When wurtzite ZnO (under 12 GPa) is calculated with PBE+D3, the calculated band gap is 0.86 eV. In experiments on ZnO (P63mc) at ambient pressure, the band gap is 3.37 eV (powder, 10 K, photoluminescence).
When ordered SrSe₀.₂₅S₀.₇₅ (space group No. 221) is calculated with DFT (PBEsol), the calculated band gap is 2.20 eV.